Calculated properties

O1-nickel(IV) oxide [No. 164], +1.6% [1-100] uniaxial strain; r2SCAN+rVV10 (remark: doubtful); harmonic mean of the directional hole effective masses 3.367 m₀
Ge3 Ti2 [No. 12]; r²SCAN; density ρ 6.438 g/cm3; mean nearest-neighbour distance 2.613 Å; a 9.308 Å; b-axis length 3.696 Å; lattice parameter c 6.226 Å; β (conventional cell) 130.9 degrees
Au2 Bi1 Sr2 [No. 71]; r²SCAN; V/N 28.6 Å^3/atom
Ca1 Cs2 Mn2 Te4 [No. 12]; PET-OMat-S (machine-learned potential); formation energy per atom -0.87 eV/atom
Hf3SSe3Te2 [Cm], +0.8% biaxial strain in the (100) plane; r2SCAN+D3(BJ); strain energy per atom 0.610 meV/atom; mean in-plane stress σ<sub>∥</sub> (positive = tensile) 0.504 GPa
Ba2AgSbO6 [I4/m], +1.2% uniaxial strain along [001]; GGA-PBEsol (remark: doubtful: two programs disagree under PBEsol); harmonic mean of the directional hole effective masses 3.449 m₀
Pt8Ni [I4/mmm]; rMS-RPBEl; magnetization M 0.25 μB per atom
pyrite-type silicon(IV) oxide [No. 205]; r²SCAN; formation energy per atom -2.48 eV/atom; vs observed: SiO2 (α): formation enthalpy = -910.7 kJ/mol (single crystal, 298.15 K, calorimetry)
Ca2 In1 La1 Si1 [No. 107], (001)-plane biaxial strain: -1%; GGA-PBEsol; DOS within ~0.2 eV of E<sub>F</sub> 1.000 states/eV per atom; strain energy per atom 1.452 meV/atom; mean in-plane stress σ<sub>∥</sub> (positive = tensile) -0.807 GPa
Cr2NiPt5 [I4/mmm]; GGA-PBEsol; magnetization M 0.64 μB per atom
La2 Li1 Nb1 O6 [No. 146]; r²SCAN (remark: doubtful); computed E<sub>g</sub> (direct) 4.064 eV
Cd4 Hg6 S3 Se6 Te1 [No. 6]; Stillinger-Weber (force field); bulk elastic modulus 54 GPa
double perovskite NaBa<sub>2</sub>O<sub>6</sub>I; BEEF-vdW; V/N 15.1 Å^3/atom
As4 Hg1 Mg1 Pb2 [No. 82], at the lattice parameters of MgHgSn<sub>2</sub>As<sub>4</sub>; r²SCAN; Voigt–Reuss–Hill shear modulus 19.63 GPa; polycrystalline Young's modulus (Hill) 53.25 GPa; elastic constant C<sub>11</sub> 77.48 GPa; elastic constant C<sub>12</sub> 54.78 GPa; elastic constant C<sub>13</sub> 53.94 GPa; elastic constant C<sub>33</sub> 75.90 GPa
Ca2AuP [R3m]; LC-ωPBE+SOC; computed bandgap 4.27 eV
wurtzite-derived Zn<sub>2</sub>PN<sub>3</sub>, (001)-plane biaxial strain: +1%; TASK; computed bandgap 3.73 eV; vs observed: Zn2PN3 (Cmc21): optical gap = 3.7 eV (at an unstated temperature, by diffuse reflectance spectroscopy, on a powder)
zirconium pentatelluride (ZrTe<sub>5</sub>) [No. 63], +1.5% [001] uniaxial strain; PET-MAD-S 1.6+D3(BJ) (machine-learned potential); strain energy per atom 1.241 meV/atom; σ<sub>uniaxial</sub> (tensile > 0) 0.781 GPa
Ge1 Mn3 [No. 194], +0.8% [1-100] uniaxial strain; GGA-PBEsol; a 5.111 Å; lattice parameter c 4.101 Å; density ρ 8.549 g/cm3; mean nearest-neighbour distance 2.474 Å; min. Mn–1NN distance 2.446 Å; maximum first-shell Mn–neighbour separation r<sub>max</sub> 2.641 Å; vs observed: unstrained Ge1 Mn3 (D0_19, P63/mmc): a = 5.347 Å (composition Mn3.4Ge)
Cd1 Se2 Zn1 [No. 156]; optB88-vdW; computed bandgap 0.65 eV; vs observed: Cd1 Se2 Zn1 (alloy, F-43m): band gap = 2.1 eV (experimental value quoted from Adachi's 2009 compilation)
Cu3 Nb1 Se1 Te3 [No. 160]; r²SCAN (remark: without LO-TO splitting); highest phonon wavenumber at q = 0 (without LO–TO splitting) 299 cm⁻¹
Al1 Ba1 La1 S4 [No. 11]; HSE06; computed bandgap 2.71 eV
Be1 Na2 Se3 Si1 Te1 [No. 1]; HSE06; computed bandgap 3.32 eV
TiCoNi2Ge2 [P4mm]; HISS; V/N 13.7 Å^3/atom
C<sub>4</sub>H<sub>6</sub>O<sub>2</sub> [No. 43], pressure: 2 GPa; HSE06+D3; computed E<sub>g</sub> (direct) 6.371 eV